First-principles data

1. HfTiO4 in I-4m2, +3% uniaxial strain along [001]: HSE06 calculated VBM–CBM gap 3.86 eV [experimental value: HfTiO4 (orthorhombic, Pbcn): optical gap 3.42 eV (film, annealed, indirect allowed transition, XPS Hf:Ti 0.38:0.62, optical absorption)]
2. Ge$_{2}$NiSi$_{2}$Ti in C2, no. 5, pressurized to 5 GPa: PBEsol calculated VBM–CBM gap 0.00 eV
3. GeSi2C2 in R3m, at 1.5 GPa: rev-vdW-DF2 calculated VBM–CBM gap 0.00 eV
4. Pb5SeTe4 in I4/mmm: r2SCAN calculated VBM–CBM gap 0.69 eV
5. Ga$_{5}$S$_{2}$Te$_{3}$ in I4/mmm, no. 139, pressurized to 1 GPa: PBE+D3(BJ) calculated VBM–CBM gap 0.00 eV
6. HfO$_{8}$SiZr$_{2}$ in I$\bar{4}$2m, no. 121: GW (G0W0 from PBE) calculated VBM–CBM gap 5.84 eV
7. W3SeO12 in P4: PBEsol calculated VBM–CBM gap 0.00 eV
8. WMoS4 in R3m, +1% uniaxial strain along [11-20]: GFN1-xTB (tight binding) (remark: doubtful: it relaxed to a cell whose proportions differ from the given one's by over 8%) calculated VBM–CBM gap 0.87 eV [experimental value: Mo0.5W0.5S2 (R3m): band gap 2.2 eV (nanostructure, 1 layer, 295 K, scanning tunnelling spectroscopy)]
9. SSe$_{3}$Zr$_{2}$ in Cm, no. 8, -0.5% isotropic strain within the (100) plane: HSE06@PBE calculated VBM–CBM gap 0.84 eV
10. BaN2 in C2/c, -3.6% uniaxial strain along [100]: PBEsol calculated VBM–CBM gap 0.00 eV
11. GeLi$_{4}$OS$_{3}$ in Cmc2$_{1}$, no. 36: HSE06@PBE calculated VBM–CBM gap 2.86 eV
12. GeN$_{8}$Si$_{5}$ in I$\bar{4}$, no. 82, pressurized to 4 GPa: PBE0@PBE calculated VBM–CBM gap 5.97 eV
13. Hf2TiSe6 in R-3, +1.2% uniaxial strain along [11-20]: vdW-DF calculated VBM–CBM gap 0.00 eV
14. Al$_{2}$Ni$_{9}$Pd in P4/mmm, no. 123: WC calculated VBM–CBM gap 0.00 eV
15. fluorite-type SnO2 in Fm-3m: r2SCAN calculated VBM–CBM gap 0.81 eV [experimental value: SnO2 (rutile, P42/mnm): band gap 3.7 eV]
16. Ba$_{2}$O$_{6}$SnZr in P4/mmm, no. 123: GLLB-SC calculated VBM–CBM gap 4.68 eV [experimental value: BaZr0.5Sn0.5O3 (alloy, Pm-3m): band gap 4.2 eV (UV-vis diffuse reflectance at room temperature)]
17. bismuth aluminum iron oxide Bi₂AlFeO₆ in R3, no. 146: PBEsol calculated VBM–CBM gap 0.86 eV
18. SbScSe$_{2}$Te in R3m, no. 160: HSE06 calculated VBM–CBM gap 0.75 eV
19. α-GeS: HSE06@PBE (remark: doubtful: the k-points may have missed a band edge, or a crossing of bands) calculated VBM–CBM gap 1.64 eV [experimental value: band gap 1.8 eV (orthorhombic)]
20. AgCoV in Imm2, no. 44, -1.5% isotropic strain within the (001) plane: LAK (remark: doubtful) calculated VBM–CBM gap 0.00 eV
21. HfSSe$_{3}$Sn, ultrathin sheet, in-plane ε$_{xx}$ = ε$_{yy}$ = -1.5%: HSE06 (remark: doubtful: the run may have ended in a false, metastable or unconverged electronic or spin state) calculated VBM–CBM gap 0.00 eV
22. Ag$_{2}$MnO$_{4}$Si in P$\bar{3}$m1, no. 164, +3% isotropic strain within the (0001) plane: PBE+D3(BJ) calculated VBM–CBM gap 0.00 eV
23. Au4In7Sb in Amm2, +1.5% uniaxial strain along [010]: PBEsol calculated VBM–CBM gap 0.00 eV
24. O$_{9}$Pb$_{3}$SnTi$_{2}$ in P4mm, no. 99, +1.5% isotropic strain within the (001) plane: HSE06 calculated VBM–CBM gap 2.91 eV